## white tin (Sn), (001) plane strained biaxially by -1%
GGA-PBEsol results
V/N: 26.5 Å³/atom
experiment: unstrained Sn (I41/amd): volume 27.05 Å³/atom (diffraction)

## Cs2CoSe2 (Ibam)
MACE-MPA-0 (machine-learned potential) results
remark: not the ground state
E<sub>f</sub>: -0.74 eV/atom